DFT results

We ran r²SCAN on Hg2SeTe [R3m] (remark: doubtful) and found that its elastic constant C44 is 11.39 GPa, its Poisson's ratio (Hill average) is 0.366, its longitudinal speed of sound in a polycrystal is 2.813 km/s, its transverse speed of sound in a polycrystal is 1.291 km/s and its elastic Debye temperature is 135.7 K.
When ordered Li₉Sn₂.₅Si₁.₅ [P3m1, #156] is calculated with PET-OMat-S (machine-learned potential), the elastic constant C44 is 17.57 GPa, the Poisson's ratio (Hill average) is 0.229, the longitudinal speed of sound in a polycrystal is 4.552 km/s, the transverse speed of sound in a polycrystal is 2.698 km/s and the elastic Debye temperature is 342.8 K.
When Cu₂NiAl [F4̄3m, #216] is calculated with PBE, the elastic constant C44 is 110.3 GPa and the Poisson's ratio (Hill average) is 0.388.
When wurtzite AlN [P6₃mc, #186] is calculated with PET-OMat-S+D3(BJ) (machine-learned potential), the elastic constant C44 is 110.7 GPa, the Poisson's ratio (Hill average) is 0.239, the Vickers hardness (empirical estimate) is 18.66 GPa, the longitudinal speed of sound in a polycrystal is 10.50 km/s, the transverse speed of sound in a polycrystal is 6.146 km/s and the elastic Debye temperature is 929.4 K. In the lab, it shows a C44 of 118 GPa, a Poisson's ratio of 0.24 (ceramic), a Knoop hardness of 1230 kgf/mm² (100 g load), a longitudinal speed of sound of 10.4 km/s, a transverse speed of sound of 6.396 km/s (single crystal, average of measured single-crystal elastic constants) and a Debye temperature of 1150 K (298 K).
When Cr [Im-3m] is calculated with r²SCAN (remark: doubtful), the elastic constant C44 is 98.59 GPa, the Poisson's ratio (Hill average) is 0.301, the longitudinal speed of sound in a polycrystal is 7.726 km/s, the transverse speed of sound in a polycrystal is 4.121 km/s and the elastic Debye temperature is 612.5 K. When Cr (Im-3m) is measured, the C44 is 100 GPa (bcc), the Poisson's ratio is 0.21 (polycrystal, 295 K), the longitudinal speed of sound is 6.845 km/s, the transverse speed of sound is 4.076 km/s (cubic, 0 K) and the Debye temperature is 630 K (calorimetric, low-temperature limit).
We ran MACE-MPA-0 (machine-learned potential) on RbLiO [P6₃/mmc, #194] and found that its elastic constant C44 is 24.00 GPa, its Poisson's ratio (Hill average) is 0.240, its longitudinal speed of sound in a polycrystal is 4.784 km/s, its transverse speed of sound in a polycrystal is 2.799 km/s and its elastic Debye temperature is 367.6 K.
We ran SevenNet-0 (machine-learned potential) on BaHfFe₂Si₂ [P4mm, #99] and found that its elastic constant C44 is 26.27 GPa.
We ran SevenNet-l3i5 (machine-learned potential) on PbMgSb₄O₁₂ [P3̄1m, #162] and found that its elastic constant C44 is 38.69 GPa.
We ran optB86b-vdW on alpha-Rh₂As and found that its elastic constant C44 is 53.10 GPa, its Poisson's ratio (Hill average) is 0.339, its longitudinal speed of sound in a polycrystal is 5.499 km/s, its transverse speed of sound in a polycrystal is 2.717 km/s and its elastic Debye temperature is 364.2 K.
We ran PET-OMat-S (machine-learned potential) on HfRuPtSi2 [I-4m2] and found that its elastic constant C44 is 68.30 GPa, its Poisson's ratio (Hill average) is 0.314, its longitudinal speed of sound in a polycrystal is 5.238 km/s, its transverse speed of sound in a polycrystal is 2.727 km/s and its elastic Debye temperature is 363.1 K.
When Ga2AlSb3 [P3m1] is calculated with PET-MAD-S 1.6 (machine-learned potential), the elastic constant C44 is 23.86 GPa, the Poisson's ratio (Hill average) is 0.267, the Vickers hardness (empirical estimate) is 4.141 GPa, the longitudinal speed of sound in a polycrystal is 4.130 km/s, the transverse speed of sound in a polycrystal is 2.330 km/s and the elastic Debye temperature is 250.8 K.
We ran PET-OMat-S (machine-learned potential) on PdAl2Sn2 [P-3m1] and found that its elastic constant C44 is 13.51 GPa, its Poisson's ratio (Hill average) is 0.402, its longitudinal speed of sound in a polycrystal is 3.650 km/s, its transverse speed of sound in a polycrystal is 1.479 km/s and its elastic Debye temperature is 178.5 K.
We ran SevenNet-l3i5 (machine-learned potential) on Sr₂SnRuO₆ [P4/mmm, #123] and found that its elastic constant C44 is 61.17 GPa, its Poisson's ratio (Hill average) is 0.300, its longitudinal speed of sound in a polycrystal is 6.349 km/s, its transverse speed of sound in a polycrystal is 3.394 km/s and its elastic Debye temperature is 476.1 K.
When ordered HgS₀.₅Se₀.₅ [P3m1, #156] is calculated with LDA (remark: doubtful), the elastic constant C44 is 12.93 GPa, the Poisson's ratio (Hill average) is 0.390, the longitudinal speed of sound in a polycrystal is 3.171 km/s, the transverse speed of sound in a polycrystal is 1.347 km/s and the elastic Debye temperature is 152.1 K.
When HgZnSTe [R3m, #160] is calculated with PET-OMat-S (machine-learned potential), the elastic constant C44 is 16.12 GPa.
When LiPbP [P42/mmc] is calculated with PET-MAD-S 1.6 (machine-learned potential), the elastic constant C44 is 1.61 GPa.
We ran PBE on fcc Pt and found that its elastic constant C44 is 65.23 GPa, its Poisson's ratio (Hill average) is 0.396, its longitudinal speed of sound in a polycrystal is 3.950 km/s, its transverse speed of sound in a polycrystal is 1.637 km/s and its elastic Debye temperature is 220.6 K. Experimentally, it has a C44 of 76.5 GPa (fcc), a Poisson's ratio of 0.39, a longitudinal speed of sound of 3.96 km/s (polycrystal, 293 K), a transverse speed of sound of 1730 m/s (293 K) and a Debye temperature of 234 K (fcc, bulk value).
When ordered PdSi₀.₂₅Ge₀.₇₅ [R3, #146] is calculated with PET-OMat-S (machine-learned potential), the elastic constant C44 is 25.17 GPa.
We ran MACE-MPA-0 (machine-learned potential) on Hf₂Zr₂SnO₁₀ [R3̄m, #166] and found that its elastic constant C44 is 166.8 GPa, its Poisson's ratio (Hill average) is 0.328, its longitudinal speed of sound in a polycrystal is 6.731 km/s, its transverse speed of sound in a polycrystal is 3.407 km/s and its elastic Debye temperature is 508.9 K.
We ran r²SCAN on fcc Pd and found that its elastic constant C44 is 60.17 GPa, its Poisson's ratio (Hill average) is 0.400, its longitudinal speed of sound in a polycrystal is 4.502 km/s, its transverse speed of sound in a polycrystal is 1.839 km/s and its elastic Debye temperature is 251.4 K. Measurements on it find a C44 of 72 GPa (fcc, 300 K), a Poisson's ratio of 0.39 (fcc, 298 K, annealed), a longitudinal speed of sound of 4.68 km/s (polycrystal), a transverse speed of sound of 1900 m/s (fcc) and a Debye temperature of 275 K (fcc, 298 K, calorimetric).
When AlBN₂ [P3m1, #156] is calculated with MACE-MPA-0 (machine-learned potential), the elastic constant C44 is 100.1 GPa.
When Zr₄Nb₂CN₅ [P3̄m1, #164] is calculated with MACE-MPA-0 (machine-learned potential), the elastic constant C44 is 133.5 GPa, the Poisson's ratio (Hill average) is 0.272, the longitudinal speed of sound in a polycrystal is 8.168 km/s, the transverse speed of sound in a polycrystal is 4.575 km/s and the elastic Debye temperature is 665.9 K.
When ZrTi₂Nb₂N₅ [R3m, #160] is calculated with PET-MAD-S 1.6 (machine-learned potential), the elastic constant C44 is 172.7 GPa, the Poisson's ratio (Hill average) is 0.313, the longitudinal speed of sound in a polycrystal is 7.349 km/s, the transverse speed of sound in a polycrystal is 3.834 km/s and the elastic Debye temperature is 582.1 K.
We ran SevenNet-0 (machine-learned potential) on TiWCu₂ [P4mm, #99] (remark: doubtful: it relaxed to a cell whose proportions differ from the given one's by over 8%) and found that its elastic constant C44 is 70.44 GPa, its Poisson's ratio (Hill average) is 0.383, its longitudinal speed of sound in a polycrystal is 4.920 km/s, its transverse speed of sound in a polycrystal is 2.140 km/s and its elastic Debye temperature is 299.0 K.